DFT results

crystal	space group	case	theory	remark	result	measured
CuMo4NbPt2	P-4m2, no. 115	-	HSE06	-	density of electronic states g(E) within roughly 0.2 eV on either side of the Fermi level 0.526 states/eV per atom	-
Mo2Ta5	R-3m, no. 166	-	PBEsol	-	density of electronic states g(E) within roughly 0.2 eV on either side of the Fermi level 0.969 states/eV per atom; VRH shear modulus G 74.11 GPa; polycrystalline Young's modulus (Hill) 200.5 GPa; C11 314.8 GPa; C12 185.8 GPa; C13 168.9 GPa	-
AsCdSbSn	R3m, no. 160	+3% axial strain in the [0001] direction	r2SCAN	-	density of electronic states g(E) within roughly 0.2 eV on either side of the Fermi level 0.045 states/eV per atom; strain energy Es 5.610 meV per atom; uniaxial tensile stress (negative in compression) 1.827 GPa	-
SrMgCu2Si2	P-3m1	-	r2SCAN+SOC	-	density of electronic states g(E) within roughly 0.2 eV on either side of the Fermi level 0.389 states/eV per atom	-
Ru3TaW	Cmcm, no. 63	-	LDA (VWN)	-	density of electronic states g(E) within roughly 0.2 eV on either side of the Fermi level 0.734 states/eV per atom	-
BCo2	C2/m, no. 12	-	HSE06	-	density of electronic states g(E) within roughly 0.2 eV on either side of the Fermi level 0.233 states/eV per atom; spin polarization around the Fermi energy 13.12 %; largest on-site spin moment 1.899 μB	BCo2 (I4/mcm): ordered moment = 0.81 μB (single crystal, for Co, magnetometry)
T′-CuLa2O4	I4/mmm, no. 139	+1% biaxial strain parallel to (001)	HSE06	-	density of electronic states g(E) within roughly 0.2 eV on either side of the Fermi level 0.087 states/eV per atom	-
L12 Pd3V	-	+2.4% biaxial (111) strain at constant perpendicular cell length	r2SCAN+rVV10	not the ground state	density of electronic states g(E) within roughly 0.2 eV on either side of the Fermi level 1.278 states/eV per atom; avg. Fermi velocity vF 2.384 10⁵ m/s; spin polarization around the Fermi energy 75.75 %; largest on-site spin moment 1.801 μB	-